First-principles data

Formula	Symmetry	Case	Functional	Remark	Result	observed
Al3VO7 (aluminum vanadium oxide)	R3m	-	G0W0+BSE	-	ground-state direct-exciton binding energy 1.987 eV; E_X (lowest bright state) 4.740 eV; refractive index n at 589 nm with electron-hole interaction 1.836	-
C2H8MgN2O4S2	P21/c	at 8 gigapascals	HSE06+BSE	-	ground-state direct-exciton binding energy 1.752 eV; refractive index n at 589 nm with electron-hole interaction 1.888	-
C6H3F3	C2/c	-	HSE06+BSE	-	ground-state direct-exciton binding energy 2.916 eV; E_X (lowest bright state) 3.762 eV; refractive index n at 589 nm with electron-hole interaction 1.708	-
CsPbCO3F	P-6m2	-	G0W0+BSE	-	ground-state direct-exciton binding energy 0.707 eV; refractive index n at 589 nm with electron-hole interaction 1.891	-
sinoite (disilicon dinitride oxide)	-	+2.4% shear, axes [100] and [001]	HSE06+BSE	-	ground-state direct-exciton binding energy 0.516 eV; refractive index n at 589 nm with electron-hole interaction 1.860	unstrained Si2N2O (sinoite, Cmc21): refractive index 1.855 (at 589 nm, greatest principal value)
Ca2AlNbO6 (calcium aluminum niobium oxide)	C2/m	-	HSE06+BSE	-	ground-state direct-exciton binding energy 1.021 eV; refractive index n at 589 nm with electron-hole interaction 2.133	-
H8TiN2F6	P-3m1	-	HSE06+BSE	-	ground-state direct-exciton binding energy 3.500 eV; E_X (lowest bright state) 4.779 eV; threshold energy for strong absorption (10 per micrometer) 4.717 eV; R at 589 nm 5.340 %; n(589 nm) 1.601	-
BaF2	P4/nmm	-0.5% uniaxial strain along [110]	HSE06+BSE	-	ground-state direct-exciton binding energy 1.210 eV; E_X (lowest bright state) 7.266 eV; refractive index n at 589 nm with electron-hole interaction 1.658	unstrained BaF2 (Fm-3m): refractive index 1.48
CIN	P4/nmm	on the lattice of CBrN	HSE06+BSE	-	ground-state direct-exciton binding energy 1.629 eV; E_X (lowest bright state) 4.155 eV; refractive index n at 589 nm with electron-hole interaction 2.050	-
Rb3VCO8	Cm	-	HSE06+BSE	-	ground-state direct-exciton binding energy 3.232 eV	-
C6H7NO3	P21/m	at 1.5 GPa	HSE06+BSE	-	ground-state direct-exciton binding energy 2.167 eV	-
scheelite-type barium tungstate	I41/a	+2% equibiaxial strain in (100), other strain components zero	HSE06+BSE	-	ground-state direct-exciton binding energy 2.143 eV; E_X (lowest bright state) 4.582 eV; refractive index n at 589 nm with electron-hole interaction 1.898	unstrained BaWO4 (tetragonal, I41/a): refractive index 1.84 (at 1064 nm)
strontium peroxide	Pnma	at 10 gigapascals	HSE06+BSE	-	ground-state direct-exciton binding energy 2.422 eV; refractive index n at 589 nm with electron-hole interaction 1.905	-
magnesium tantalate	P42/mnm	(001) biaxial strain, ε = -1.5%	HSE06+BSE	-	ground-state direct-exciton binding energy 0.467 eV; refractive index n at 589 nm with electron-hole interaction 2.321	unstrained MgTa2O6 (P42/mnm): refractive index 2.07 (in the basal plane, direct focusing in a polarizing microscope)
LaFCl2	R3m	at 8 gigapascals	HSE06+BSE	doubtful	ground-state direct-exciton binding energy 0.932 eV; E_X (lowest bright state) 4.907 eV; refractive index n at 589 nm with electron-hole interaction 2.015	-
NaAl2TaO6 (sodium aluminum tantalum oxide)	R-3	-	HSE06+BSE	-	ground-state direct-exciton binding energy 1.461 eV; E_X (lowest bright state) 4.925 eV; refractive index n at 589 nm with electron-hole interaction 2.028	-
K3Mg2F7	I4/mmm	-2% biaxial strain in the (001) plane	HSE06+BSE	-	ground-state direct-exciton binding energy 2.014 eV; E_X (lowest bright state) 7.406 eV; refractive index n at 589 nm with electron-hole interaction 1.471	-
MgKCl3 (magnesium potassium chloride)	R-3	-	HSE06+BSE	-	ground-state direct-exciton binding energy 1.057 eV; E_X (lowest bright state) 5.689 eV; refractive index n at 589 nm with electron-hole interaction 1.722	-
copper(I) tetracyanoborate	P-43m	+2% equibiaxial strain in (110), other strain components zero	HSE06+BSE	-	ground-state direct-exciton binding energy 1.637 eV; E_X (lowest bright state) 3.262 eV; refractive index n at 589 nm with electron-hole interaction 1.898	-
carbon disulphide	Pa-3	-	HSE06+BSE	-	ground-state direct-exciton binding energy 2.523 eV; E_X (lowest bright state) 3.501 eV	-
CdBiAsO5	P-1	-	HSE06+BSE	-	ground-state direct-exciton binding energy 0.529 eV; refractive index n at 589 nm with electron-hole interaction 2.235	-
C2H5NO2	P31	at 4 gigapascals	HSE06+BSE	-	ground-state direct-exciton binding energy 3.103 eV; refractive index n at 589 nm with electron-hole interaction 1.719	-
AsOF	Cc	at 4 gigapascals	HSE06+BSE	-	ground-state direct-exciton binding energy 0.727 eV; E_X (lowest bright state) 4.659 eV; refractive index n at 589 nm with electron-hole interaction 2.033	-
CdAuF5	P-1	-	G0W0+BSE	-	ground-state direct-exciton binding energy 4.343 eV; E_X (lowest bright state) 5.564 eV; refractive index n at 589 nm with electron-hole interaction 1.529	-